DFT results

Calculations on RhIr (P-6m2, hexagonal) with DFT-PBEsol (remark: without LO-TO splitting) yield a maximum zone-center phonon frequency (no LO-TO splitting) of 234 cm-1.
Calculations on cubic WC with optB88-vdW (remark: without LO-TO splitting) yield a maximum zone-center phonon frequency (no LO-TO splitting) of 387 cm-1.
With DFT-HSE06, we obtain for Ag4CaP2 (Cmmm, orthorhombic) (remark: without LO-TO splitting) a maximum zone-center phonon frequency (no LO-TO splitting) of 415 cm-1.
With DFT (LDA), we obtain for Ni2TiSi2 (I4/mmm, tetragonal) (remark: without LO-TO splitting) a maximum zone-center phonon frequency (no LO-TO splitting) of 577 cm-1.
Calculations on AgCuGa2O4 (P-6m2) with MACE-MPA-0 (machine-learned potential) (remark: without LO-TO splitting) yield a maximum zone-center phonon frequency (no LO-TO splitting) of 659 cm-1.
With DFT-PBEsol, we obtain for BeBa3N2O (P4/mmm, tetragonal) (remark: without LO-TO splitting) a maximum zone-center phonon frequency (no LO-TO splitting) of 1179 cm-1.
With DFT-PBEsol, we obtain for GaNiF6 (R-3, rhombohedral) (remark: doubtful; without LO-TO splitting) a maximum zone-center phonon frequency (no LO-TO splitting) of 603 cm-1.
With DFT-HSE06, we obtain for ordered Cd0.25Zn0.75Se (R3m, rhombohedral) (at 3 GPa) (remark: without LO-TO splitting) a maximum zone-center phonon frequency (no LO-TO splitting) of 249 cm-1.
With DFT-r2SCAN, we obtain for KAuSe2O8 (P-1) (remark: without LO-TO splitting) a maximum zone-center phonon frequency (no LO-TO splitting) of 985 cm-1.
Calculations on CuBaGe2 (R-3m, rhombohedral) with PET-OMat-S (machine-learned potential) (remark: without LO-TO splitting) yield a maximum zone-center phonon frequency (no LO-TO splitting) of 181 cm-1.
Calculations on cubic perovskite ZrBaO3 with DFT (LDA) (remark: without LO-TO splitting) yield a maximum zone-center phonon frequency (no LO-TO splitting) of 524 cm-1. In experiments on it, the highest zone-centre phonon is 516 cm⁻¹ (cubic perovskite, single crystal, infrared reflectivity with Kramers-Kronig analysis).
Calculations on BrF5 (Cmc21, orthorhombic) with DFT (LDA) (remark: without LO-TO splitting) yield a maximum zone-center phonon frequency (no LO-TO splitting) of 639 cm-1.